Computed values

[DFT-r2SCAN] Pt (space group Fm-3m, cubic): DOS within ~0.2 eV of EF = 1.736 states/eV per atom, ⟨vF⟩ = 4.317 10⁵ m/s, GH = 54.10 GPa, modulus of elasticity (Hill average) = 152.2 GPa, elastic stiffness c11 = 332.7 GPa, elastic stiffness c12 = 243.0 GPa [lab value: shear modulus = 64 GPa (fcc), Young's modulus = 168 GPa (isotropic), C11 = 348.7 GPa (single crystal, 300 K, inelastic X-ray scattering), C12 = 250.7 GPa (fcc, 298 K)]